DFT results

When Gd₃ScO₆ (Cmc2₁, no. 36) is calculated with HSE06, the theoretical least direct gap is 5.22 eV and the theoretical band gap with spin-orbit coupling is 5.20 eV.

When barium titanate (Amm2, no. 38) is calculated with HSE06, the theoretical least direct gap is 4.19 eV. As measured, BaTiO3 (P4mm) has a smallest direct gap of 3.05 eV (298 K, optical absorption).

We ran r2SCAN on sulvanite Cu3NbSe4 (P-43m) and found that its density is 5.48 g/cm³, its energy above competing phases is -94 meV/atom and its cohesive energy is 4.14 eV/atom.

When Ba₄In₂Te₂Se₅ (P4/mbm, no. 127) is calculated with phonons at Γ and the response to a field (r²SCAN), the static permittivity, as AMSET was given it is 14.2 and the polar phonon's effective energy is 18 meV.

We ran r²SCAN+rVV10 on Li5Ti8O16 (P1) and found that its bulk modulus is 170 GPa.

We ran r2SCAN on ordered Mg₀.₂Zn₀.₈Te(101̄1) (P3m1, no. 156) and found that its surface energy is 0.35 J/m2.

When Cu₂Al₂Te₃S (C2, no. 5) is calculated with r2SCAN, the lattice thermal conductivity in its best direction at 300 K by the Boltzmann equation in r2SCAN is 7.64 W/(m K).

When V₃Sn (Cmcm, no. 63) is calculated with r2SCAN, the density is 7.20 g/cm³, the energy above competing phases is 52 meV/atom, the cohesive energy is 4.41 eV/atom and the states at Fermi level is 0.76 per eV per atom.

When Y₃In₂Ga₃O₁₂ (Ia3̄d, no. 230) is calculated with r²SCANh, the static dielectric constant is 12.7.

We ran r2SCAN on SrV4O9 (P4/n) and found that its formation energy is -2.78 eV/atom.

When NaLi₂Pb₃ (P6/mmm, no. 191) is calculated with r2SCAN, the bulk modulus is 27 GPa.

We ran r2SCAN on Sc₅HfN₄ (C2/m, no. 12) and found that its shear modulus is 109 GPa and its Young's modulus is 264 GPa.

We ran r²SCAN, from the Fermi surface on Ni6ZnSb (P-6m2) and found that its mean plasma frequency is 2.82 eV.

When Ca₄IrO₆ (R3̄c, no. 167) is calculated with r2SCAN (remark: the magnetic order is undecided), the largest atomic moment is 0.46 μB, the magnetisation is 0.08 T, the size of the spin polarisation at Fermi level is 100 % and the lead of parallel spins over the best other order is 4 meV per magnetic atom. Measurements on it find an ordered moment of 0.42 μB (for Ir, 4 K, neutron powder diffraction).

When Ca₅Sn₂ (Cccm, no. 66) is calculated with r2SCAN, the density is 3.19 g/cm³, the energy above competing phases is 50 meV/atom, the cohesive energy is 3.03 eV/atom and the states at Fermi level is 0.17 per eV per atom.

We ran r²SCAN+rVV10 on HfTe₄ (P4/mcc, no. 124) and found that its density is 7.32 g/cm³, its energy above competing phases is 24 meV/atom, its cohesive energy is 3.91 eV/atom and its states at Fermi level is 0.19 per eV per atom.

We ran r²SCAN+U, of the electrons alone, at long wavelengths on Sr₂GaNbO₆ (I4/m, no. 87) and found that its refractive index is 2.096 and its birefringence is 0.010.

We ran PBEsol with the coupling to phonons on Ir₃S₈ (R3̄, no. 148) and found that its Sommerfeld coefficient γ is 11.86 mJ/(mol K²).

When Al2SnTe (I-42d) is calculated with r²SCAN's bands fitted to HSE06's (with spin-orbit coupling), the band gap of the bands used, in HSE06 with spin-orbit coupling is 1.46 eV.

We ran r²SCAN+rVV10 on Al₂Te₂Se (Cc, no. 9) (temperature: 300) and found that its lattice thermal conductivity in its best direction at 300 K by the Boltzmann equation in r2SCAN is 5.01 W/(m K), its mean lattice thermal conductivity with one isotope of each element at 300 K by the Boltzmann equation in r2SCAN is 4.26 W/(m K), its share of the heat-carrying phonons' scattering that is by four-phonon collisions at 300 K by the Boltzmann equation in r2SCAN is 14.2 %, its free path beyond which half of the heat is carried at 300 K by the Boltzmann equation in r2SCAN is 87.5 nm, its lattice thermal conductivity along a at 300 K by the Boltzmann equation in r2SCAN is 3.96 W/(m K) and its lattice thermal conductivity along b at 300 K by the Boltzmann equation in r2SCAN is 3.78 W/(m K).

When bismuth tungstate(131) (Pca2₁, no. 29) is calculated with r2SCAN (remark: may be polar), the surface energy is 1.08 J/m2.

We ran r²SCAN+rVV10 on MoTeSe (P6₃mc, no. 186) and found that its shear modulus is 33 GPa and its Young's modulus is 80 GPa.

When Hf₂AgN (P6₃/mmc, no. 194) is calculated with HSE06, the volume is 16.2 Å³/atom.

We ran r2SCAN on La₂NF (R3̄m, no. 166) and found that its magnetic moment is 0.00 μB/atom.